rock-salt AgBr (space group Fm-3m) by PBEsol => calculated band gap 0.49 eV [lab value: band gap 2.5 eV (powder, UV-vis diffuse reflectance)]
Li2HgCl3I (space group P1, No. 1) by HSE06 => calculated Eg^dir 3.523 eV